First-principles data

PdInSb in P4/nmm, No. 129 was studied in DFT (PBEsol) (remark: without LO-TO splitting), where its highest Γ-point phonon frequency equals 157 cm^-1. As measured, ScPO4 (I41/amd) has an optical gap of 7.5 eV (powder, exciton peak in VUV luminescence excitation spectrum). ScPO4 in P21/c, No. 14 was studied in hybrid DFT (HSE06), where its calculated bandgap energy equals 5.0 eV. Ti2PdCu in P4/mmm, No. 123 was studied in AM05, where its density of states within about 0.2 eV of the Fermi energy equals 1.337 states/eV per atom and its average vF equals 2.563 10⁵ m/s. TiNb3Cu2Al6 in R3m was studied in hybrid DFT (HSE06), where its mean atomic volume equals 15 Å^3/atom. RbMgTlF4 in I4mm, No. 107 ((001) biaxial strain, ε = +1.2%) was studied in PBE0+SOC, where its calculated bandgap energy equals 5.9 eV. Within DFT (PBEsol), CaZrCo2 in P4/mmm (on the lattice of CaZrIr2) (remark: doubtful) is found to have an average vF of 2.754 10⁵ m/s. Within DFT (r2SCAN), Ca4Au4BiSb3 in P-43m, No. 215 (same cell size and shape as Sr4Au4BiSb3) is found to have a density of states within about 0.4 eV of the Fermi energy of 0.099 states/eV per atom. ScAg3As2O8 in C2/m (at 6 GPa) was studied in hybrid DFT (HSE06), where its longest center-to-vertex distance in the Sc coordination polyhedron equals 2.085 angstrom and its change in cell volume equals -5.618 %.